DFT results

| crystal | space group | case | functional | remark | result | expt. |
|---|---|---|---|---|---|---|
| ZrPt$_{7}$ | Fm-3m, #225 | under uniaxial strain of +3% in the [111] direction | LDA (VWN) | - | density of states within about 0.2 eV of the Fermi energy 1.008 states/eV per atom | - |
| SrIrNi | Imma, #74 | under uniaxial strain of +0.8% in the [100] direction | HSE06 | - | calculated electronic band gap 0.00 eV | - |
| CaSr$_{3}$Pd | I4mm, #107 | at the lattice parameters of BaSr$_{3}$Pd | r2SCAN | - | elastic stiffness coefficient c$_{33}$ 17.35 GPa; elastic stiffness coefficient c$_{44}$ 9.19 GPa; ν$_{VRH}$ 0.189; polycrystalline longitudinal sound velocity 2.984 km/s; transverse acoustic velocity v$_{T}$ in polycrystalline form 1.848 km/s; θ$_{D}$ from the mean sound velocity 167.1 K | - |
| CsNaLiSb | P2$_{1}$/m, #11 | - | LDA | - | reciprocal of the direction-averaged inverse hole effective mass 1.526 m0 | - |
| Mg$_{3}$Lu$_{4}$Al | P4/mmm, #123 | - | r2SCAN | - | unit-cell edge length a 3.647 Å; lattice parameter c 14.73 Å; mass density 6.781 g/cc; nearest-neighbor distance averaged over all atoms 3.153 Å; shortest Mg–neighbor distance in the first coordination shell 3.193 Å; maximum distance from Mg to its first-shell neighbors 3.786 Å | - |
| PuPd | Pnma, #62 | - | rVV10 | - | formation energy -0.60 eV per atom | - |
| Ti$_{3}$Cu$_{4}$ | I4/mmm, #139 | - | MS-B86bl | - | formation energy -0.16 eV per atom | formation enthalpy -68 kJ/mol (calorimetry) |
| ordered WS$_{1.5}$Se$_{0.5}$ | Cm, #8 | - | GFN1-xTB (tight binding) | doubtful: it relaxed to a cell whose proportions differ from the given one's by over 8% | reciprocal of the direction-averaged inverse hole effective mass 0.634 m0 | - |
| IrGa | Pnma | - | optB88-vdW | - | density of states within about 0.2 eV of the Fermi energy 0.516 states/eV per atom | - |
| Mo3WTe8 | Imm2 | -0.8% uniaxial strain along [100] | r2SCAN+rVV10 | doubtful | reciprocal of the direction-averaged inverse hole effective mass 1.399 m0 | - |
| Zr$_{4}$CN | I-4m2, #119 | - | N12 | - | density of states within about 0.2 eV of the Fermi energy 0.537 states/eV per atom | - |
| NaH6PO6 | P212121 | at 7.5 GPa | r2SCAN | - | unit-cell edge length a 5.734 Å; cell parameter along the b axis 6.805 Å; mass density 2.375 g/cc; nearest-neighbor distance averaged over all atoms 1.181 Å; shortest Na–neighbor distance in the first coordination shell 2.199 Å; maximum distance from Na to its first-shell neighbors 2.286 Å | NaH6PO6 (P212121) at ambient pressure: density 1.91 g/cm³ (given as specific gravity); NaH6PO6 (P212121): a = 6.606, b = 7.275, c = 11.384 Å (diffraction, on the paper's own axes) |